Computed values

AM05 predicts that monoclinic GeSiCSn (Cm) has a calculated energy gap of 0.00 eV.
HSE06@PBE predicts that rhombohedral Al8C4S3O (R3m) has a calculated energy gap of 1.28 eV.
DFT-HSE06 predicts that trigonal SrCd2P2 (P-3m1) has a calculated energy gap of 1.66 eV. When SrCd2P2 (P-3m1) is measured, the band gap is 1.29 eV (a direct gap, at 298 K, by photoluminescence, on a powder).
DFT (LDA) predicts that monoclinic SbGaSe2Te (C2/m) ((100) in-plane biaxial strain of +3%, no out-of-plane cell relaxation) has a calculated energy gap of 0.00 eV.
DFT-r2SCAN predicts that orthorhombic VNbC2 (Imma) has a calculated energy gap of 0.00 eV.
DFT-PBE predicts that monoclinic Zr3TiO6S2 (Pm) has a calculated energy gap of 1.59 eV.
PBEsol+D3(BJ) predicts that In4Se3S (P3m1) (+2% biaxial strain in the (0001) plane) (remark: doubtful: the gap is so narrow that the bands may be crossed or inverted) has a calculated energy gap of 0.09 eV.
PBE+D3(BJ) gives trigonal InGa3Te2Se2 (P3m1) ((0001) in-plane biaxial strain of -4.5%, no out-of-plane cell relaxation) a calculated energy gap of 0.00 eV.
B3LYP gives orthorhombic In5BN6 (Pmm2) a calculated energy gap of 0.89 eV.
DFT-HSE06 gives monoclinic ordered Hf0.5Ti0.5O2 (P21/m) ((010)-plane biaxial strain: +2.4%) a calculated energy gap of 4.87 eV. Experimentally, Hf0.5Ti0.5O2 (orthorhombic, Pbcn) has an optical gap of 3.42 eV (film, annealed, indirect allowed transition, XPS Hf:Ti 0.38:0.62, optical absorption).
DFT-PBEsol predicts that RbLiCuBr4 (I-4m2) has a calculated energy gap of 0.00 eV.
DFT-PBEsol predicts that trigonal ordered WSe0.25Te1.75 (P3m1) has a calculated energy gap of 0.59 eV.
GW (G0W0@LDA) predicts that wurtzite AlSb (P63mc) (-1.5% biaxial strain in the (0001) plane) has a calculated energy gap of 1.36 eV. Experimentally, unstrained AlSb (F-43m) has a band gap of 1.6 eV (300 K).
DFT-HSE06 gives 4H-SnS2 (P63mc) a calculated energy gap of 1.93 eV. As measured, SnS2 (P63mc) has a band gap of 2.22 eV (4-layer polytype, optical absorption).
DFT-PBE gives rhombohedral RbLaF4 (R-3m) ((0001)-plane biaxial strain: +1.6%) a calculated energy gap of 6.39 eV.
DFT-HSE06 gives CaSO4 (F-43m) (-2% uniaxial strain along [111]) a calculated energy gap of 6.56 eV.
optB88-vdW gives trigonal ordered Cd0.5Hg0.5Se (P3m1) a calculated energy gap of 0.00 eV.
WC gives monoclinic Ti3SnO8 (C2/m) a calculated energy gap of 1.53 eV.
HSE06@PBE gives orthorhombic ordered W0.25Mo0.75Te2 (Pmm2) a calculated energy gap of 1.12 eV.
DFT-PBE gives tetragonal PbHfO2S (P4/mmm) (at 3 GPa) a calculated energy gap of 1.47 eV.
PBE+D3(BJ) gives rhombohedral antimony trisulfide (R-3m) a calculated energy gap of 0.21 eV. As measured, Sb2S3 (orthorhombic, Pnma) has a band gap of 1.72 eV (298 K, direct).
DFT (LDA) predicts that monoclinic InGa5N3Sb3 (Cm) has a calculated energy gap of 0.00 eV.
DFT (LDA) predicts that tetragonal Ca2TiGeN4 (I-4) has a calculated energy gap of 2.72 eV.
DFT-PBEsol gives trigonal ordered Ga0.75Al0.25N (P3m1) a calculated energy gap of 2.28 eV. In the lab, Ga0.75Al0.25N (alloy, amorphous) shows an optical gap of 4.1 eV (film, from transmission cutoff near 300 nm, UV-visible transmission).
WC predicts that monoclinic RuCoNi2Si8 (P2/m) (at 7.5 GPa) has a calculated energy gap of 0.00 eV.
DFT-r2SCAN gives monoclinic Rb6ClBr5 (C2/m) ((100) in-plane biaxial strain of +1%, no out-of-plane cell relaxation) a calculated energy gap of 4.84 eV.
PBE+D3 gives hexagonal ordered In0.5Ga0.5S (P-6m2) a calculated energy gap of 1.04 eV.
PBE0 gives Na2Cu2TeO6 (C2/m) a calculated energy gap of 4.58 eV.
DFT-r2SCAN gives Na2ZnSiO4 (C2221) a calculated energy gap of 3.84 eV.
HSE06@PBE predicts that orthorhombic ordered SnS0.8Se0.2 (Immm) (remark: doubtful: the step to a band edge, which was taken from another method's bands, may not hold here) has a calculated energy gap of 0.27 eV. When SnS0.8Se0.2 (alloy, orthorhombic, Pnma) is measured, the smallest direct gap is 1.2 eV (film, UV-Vis transmission).
DFT-PBE gives tetragonal TiNbCo6 (P4/mmm) (+2% [001] uniaxial strain, lateral dimensions fixed) a calculated energy gap of 0.00 eV.
DFT-r2SCAN predicts that trigonal Al5GaP6 (P31m) has a calculated energy gap of 2.03 eV.